Sc2RuAlO6 in I4/m | LDA+U | magnetic moment 0.1 μB/atom
CuAlCr4S8 in F-43m, at 6 GPa | TASK | magnetic moment 0.9 μB/atom
Hf2VSe6, atomically thin sheet | WC | magnetic moment 0.1 μB/atom
Co3Pt2Pd in P4/mmm, +0.8% uniaxial strain along [110] | DFT (PBEsol) | magnetic moment 1.1 μB/atom
TaNi in Pm-3m, on the lattice of TaRu | r2SCAN meta-GGA | magnetic moment 0.4 μB/atom
CaMnBi2 in P4/nmm | DFT (PBEsol) | magnetic moment 0.0 μB/atom
RuCoH3 in Cmcm | DFT (PBE) | magnetic moment 0.4 μB/atom
Mo3Fe3GaGe in Pm | DFT (PBEsol) | magnetic moment 0.8 μB/atom
Fe3CoPd2 in P3m1 | DFT (PBEsol) (remark: doubtful) | magnetic moment 1.7 μB/atom
CoNiSi2 in Pmm2 | DFT (PBE) | magnetic moment 0.1 μB/atom
FeCu3 in P4/mmm, +2.4% biaxial strain in the (001) plane | r²SCAN+rVV10 | magnetic moment 0.0 μB/atom
NbWV2O8 in P2/m | DFT (PBE) | magnetic moment 0.3 μB/atom
Rb2CrMo3O12 in R-3m | r2SCAN meta-GGA | magnetic moment 0.1 μB/atom
FeCoPtNi in Pmmm, -1.5% uniaxial strain along [010], other dimensions held | DFT (PBEsol) | magnetic moment 1.4 μB/atom [measured: unstrained FeCoPtNi (alloy, Fm-3m): saturation moment per atom 1.452 μB (50 K, isothermal magnetization)]
ScCrV2O8 in C2/m | r2SCAN meta-GGA | magnetic moment 0.2 μB/atom
trirutile Cr2WO6, spins alternating (100) planes | RPBE | magnetic moment 0.0 μB/atom
Mn3Ir2Al3 in P-6m2, +1% uniaxial strain along [0001] | DFT (PBE) | magnetic moment 1.3 μB/atom
GdPt2Si2 in P4/nmm | PBE+U | magnetic moment 1.5 μB/atom
Ca2NiWO6 in I4/m | r2SCAN meta-GGA | magnetic moment 0.2 μB/atom
Hf2ZrCrC4 in C2/m | r2SCAN meta-GGA | magnetic moment 0.2 μB/atom
Fe2Co3Ni3 in P4mm, -1.5% uniaxial strain along [110] | DFT (PBEsol) | magnetic moment 1.5 μB/atom
Na4LuCrO5 in Cmcm | r2SCAN meta-GGA | magnetic moment 0.3 μB/atom
Ca4Ga2Mn2O11 in P4/mmm | r2SCAN meta-GGA (remark: not the ground state) | magnetic moment 0.3 μB/atom
CaTlFeF6 in P-31c | PBE+U | magnetic moment 0.6 μB/atom
TiMoCu in F-43m, on the lattice of TiMoAl | DFT (PBEsol) | magnetic moment 0.9 μB/atom
MnMg4S5 in P3m1 | DFT (PBE) | magnetic moment 0.5 μB/atom
TaCrC2 in R-3m, on the lattice of TaWC2 | AM05 | magnetic moment 0.4 μB/atom
CuFeMn2O6 in R3 | r2SCAN meta-GGA | magnetic moment 0.1 μB/atom
Cs2Cr2Al2O7 in Imm2 | PBE+U | magnetic moment 0.3 μB/atom
Ca2RuO4 in Cmce, +2% biaxial strain in the (001) plane, other dimensions held | r2SCAN meta-GGA | magnetic moment 0.3 μB/atom
NiAg in P-6m2 | DFT (PBEsol) (remark: doubtful) | magnetic moment 0.1 μB/atom
PdNi in P-6m2, spins ferromagnetic | TPSS | magnetic moment 0.6 μB/atom